First-principles data

| Compound | Symmetry | System | lab value | Method | Remark | Result |
|---|---|---|---|---|---|---|
| CsPtF6 | R-3m | -3% uniaxial strain along [1-100] | - | v2-sregTM | doubtful: the cells may differ in a second way, such as a distortion that only some of them made, so their differences needn't come from the stated change | N(E) within ~0.2 eV of E<sub>F</sub> 1.555 states/eV per atom |
| gallium monosulfide (GaS) | P6<sub>3</sub>/mmc, hexagonal | input structure: wurtzite (B4) | - | PET-OMat-S (machine-learned potential) | - | mean atomic volume 22.2 Å³ per atom |
| Br3 F1 H2 Sc2 | P3m1, trigonal | - | - | HSE06+D3 | - | mean atomic volume 17.3 Å³ per atom |
| Au1 Rh2 Y3 | P4/mmm, tetragonal | - | - | hybrid DFT (HSE06) | doubtful | N(E) within ~0.2 eV of E<sub>F</sub> 0.484 states/eV per atom |
| Co1 Ni1 Zr1 | Cmcm, orthorhombic | - | - | DFT-PBEsol | - | mean atomic volume 13.7 Å³ per atom |
| S1 Sc2 Se2 | Immm, orthorhombic | - | - | hybrid DFT (HSE06) | - | theoretical smallest valence-to-conduction band gap at the same k-point 1.903 eV |
| Ag3 Co1 Sr4 | R-3m, rhombohedral | - | - | DFT-PBEsol | not the ground state | mean atomic volume 26.7 Å³ per atom |
| Al1 N4 Sc1 Y2 | C2/m, monoclinic | - | - | WC | - | theoretical smallest valence-to-conduction band gap at the same k-point 1.178 eV |
| Mg2 O4 Sn1 Zn1 | P2/m, monoclinic | - | - | DFT-PBEsol | - | E<sub>f</sub> -1.82 eV/atom |
| Hf1 Pt1 S6 Zr1 | P3m1, trigonal | - | - | rev-vdW-DF2 | - | hole eff. mass (directional harmonic avg.) 1.019 m_0 |
| Mo3 W1 | P2/m, monoclinic | ε = +1.5% along [001], all other strain components zero | - | DFT (r2SCAN) | - | average nearest-neighbour interatomic distance 2.742 Å; shortest Mo–X distance (X in the first shell) 2.742 Å; longest Mo bond length in the first coordination shell 2.773 Å |
| As1 Bi1 Ca2 O1 Sr2 | I4mm, tetragonal | (110) in-plane biaxial strain of +3% | - | DFT (r2SCAN) | - | length of lattice vector a 4.773 Å; cell parameter along the c axis 17.36 Å; mass per unit volume 4.668 g/cm3; average nearest-neighbour interatomic distance 2.803 Å; shortest Sr–X distance (X in the first shell) 2.533 Å; longest Sr bond length in the first coordination shell 3.536 Å |
| Ga2 N1 Ni1 Pt1 | P4/mmm, tetragonal | P = 10 GPa | - | DFT (LDA) | - | N(E) within ~0.2 eV of E<sub>F</sub> 0.370 states/eV per atom |
| Ba1 Cu1 Si1 | P6<sub>3</sub>/mmc, hexagonal | - | - | DFT-PBEsol | - | c<sub>33</sub> 90.83 GPa; c<sub>44</sub> 23.24 GPa; Hill-averaged Poisson ratio 0.321; longitudinal sound speed in the polycrystalline material 4.044 km/s; transverse sound velocity v<sub>t</sub> of the polycrystalline aggregate 2.075 km/s; Debye temperature from elastic constants 239.3 K |
| Ca1 O6 Ru2 Sr1 | P4/mmm, tetragonal | - | - | SCAN | doubtful: the run may have ended in a false, metastable or unconverged electronic or spin state | reflectance (589 nm) 9.507 %; refractive index at 589 nm 1.870; extinction coefficient k at 589 nm 0.170; refractive index at 193 nm 1.912; extinction coefficient k at 193 nm 1.489 |
| vanadium(IV) oxide (VO<sub>2</sub>) | C2/m, monoclinic | - | VO2 (P21/c): volume = 9.79 Å³/atom (diffraction) | DFT (r2SCAN) | - | mean atomic volume 10.2 Å³ per atom |
| As1 Mn1 Rb1 | P4/nmm, tetragonal | - | - | DFT (LDA) | - | magnetic moment 0.00 μB/atom |
| As3 Ga3 In1 Sb1 | R3m, rhombohedral | - | - | hybrid DFT (HSE06) | - | theoretical energy band gap 0.00 eV |
| Cd2 Ge1 Se4 | I-42m, tetragonal | - | - | DFT (r2SCAN) | - | conduction-band effective mass 0.19 m_0 |
| Ru2 W1 Zn1 | P4/mmm, tetragonal | - | - | DFT-PBEsol | - | lowest ω<sub>opt</sub>(Γ) (< 0 if imaginary) 112.7 cm-1 |
| Br4 Cs2 F2 Mn1 | I4/mmm, tetragonal | - | - | WC | - | magnetic moment 0.33 μB/atom |
| Al3 Co1 Hf3 Rh2 | P-62m, hexagonal | - | - | DFT (r2SCAN) | - | N(E) within ~0.2 eV of E<sub>F</sub> 0.652 states/eV per atom |
| CdGeO3 | R-3c | on the lattice of ZnGeO3 | - | optB86b-vdW | - | conduction-band effective mass 0.23 m_0 |
| S3 Sb4 | R-3m, rhombohedral | (0001) in-plane biaxial strain of -1.5% | - | r2SCAN+D3(BJ) | - | mean atomic volume 26.1 Å³ per atom |